Within r²SCAN+rVV10, Sn2GeSi (P-4m2) is found to have an incompressibility of 62 GPa.

Within SCAN, YSc3AlN5 (Cm) is found to have an average volume per atom of 11.6 Å^3/atom.

sodium selenate (Fddd) (under uniaxial strain of +2.4% in the [001] direction) was studied in HSE06, where its calculated minimum vertical band gap equals 5.299 eV.

Within PET-OMat-S (machine-learned potential), YSc4N5 (Immm) (-3% biaxial strain in the (001) plane) is found to have an E_strained − E_unstrained of 30.42 meV per atom and a half-trace of the in-plane stress tensor (compression negative) of -13.89 GPa.

Al₂Ga₂InYN₆ (Cm) was studied in PBE (remark: doubtful: it includes the strain energy of another functional's geometry), where its E_form equals -0.72 eV per atom.

silver gallium sulfide (Amm2) was studied in LDA, where its average volume per atom equals 20.9 Å^3/atom. Experimentally, AgGaS2 (I-42d) has a volume of 21.15 Å³/atom (diffraction).

Within PBE+D4, trigonal Cs3Sb2Br9 (P-3m1) is found to have a calculated band gap of 1.85 eV. When it is measured, the optical gap is 2.52 eV (powder, absorption edge).

Within PBEsol, HgCd₅S₆ (P3m1) is found to have a hole eff. mass (directional harmonic avg.) of 0.270 mₑ.

Within PET-MAD-S 1.6 (machine-learned potential), Al₂InP₂N (P3m1) is found to have an E_form of -0.39 eV per atom.

Within PET-OMat-S (machine-learned potential), ordered Hf₀.₅Zr₀.₅O₂ (Pmmn) (under uniaxial strain of +1.6% in the [001] direction) is found to have an average volume per atom of 11.5 Å^3/atom.

Within MACE-MPA-0 (machine-learned potential), VTiO₄ (I4₁md) (remark: without LO-TO splitting) is found to have an ω_max(Γ) of 737 cm⁻¹.

Mn₂CuAgAs₂ (P-4m2) was studied in PBEsol, where its lattice constant a equals 3.653 Å, its unit-cell edge length c equals 6.693 Å, its density equals 8.016 g cm⁻³ and its mean NN distance equals 2.480 Å.

V₂Ta₂SrO₁₁ (R-3m) was studied in PBE+U, where its largest on-site spin moment equals 0.000 μB.

lanthanum hexaboride (Pm-3m) (under uniaxial strain of -0.75% in the [001] direction) was studied in PET-OMat-S (machine-learned potential), where its E_strained − E_unstrained equals 0.775 meV per atom and its uniaxial stress σ (positive in tension) equals -3.320 GPa.

Within PBEsol, BaSrZr2O6 (Amm2) (+1% uniaxial strain along [001], other dimensions held) (remark: doubtful) is found to have a hole eff. mass (directional harmonic avg.) of 1.353 mₑ.

Within PBE, Mo₄W₄Nb₃Ta (Cm) (+3% uniaxial deformation along [100], cell otherwise fixed) is found to have an E_strained − E_unstrained of 16.19 meV per atom and a uniaxial stress σ (positive in tension) of 9.832 GPa.

Li4FeF7 (F-43m) was studied in PBE, where its magnetic moment equals 0.42 μ_B/atom.

CuLiPO₄ (R-3) was studied in PBE (remark: not the ground state), where its average volume per atom equals 11.5 Å^3/atom.

FePtPdNi (R3m) (+1% biaxial strain in the (10-10) plane) was studied in EAM (force field), where its average volume per atom equals 13.2 Å^3/atom.

SrPbLi₂H₆ (P4/mmm) was studied in PBE, where its E_form equals -0.16 eV per atom.

Within WC, Sn₃CuAu₂ (R-3c) (at p = 4.5 GPa) (remark: doubtful: the average over energy may be far from the value at the Fermi level itself, and can even change the other way) is found to have a DOS near EF (about ±0.4 eV) of 0.333 states/eV per atom.

potassium hexabromostannate (P2₁/c) (-1.5% isotropic strain within the (001) plane) was studied in HSE06@PBE, where its calculated minimum vertical band gap equals 2.843 eV.

Within PET-OMat-S (machine-learned potential), trirutile zinc tantalate is found to have a C44 of 69.30 GPa, a Voigt-Reuss-Hill Poisson ratio ν_VRH of 0.308, a longitudinal wave velocity of the polycrystalline aggregate of 5.963 km/s, a polycrystalline transverse sound velocity of 3.141 km/s and an elastic-constant Debye temperature TD of 458.5 K.

VMoSSe₃ (P3m1) (+2% isotropic strain within the (0001) plane) was studied in PBE+D3(BJ), where its DOS near EF (about ±0.2 eV) equals 0.322 states/eV per atom, its near-EF spin polarization equals -54.66 %, its largest on-site spin moment equals 0.757 μB, its E_strained − E_unstrained equals 9.400 meV per atom and its half-trace of the in-plane stress tensor (compression negative) equals 3.905 GPa.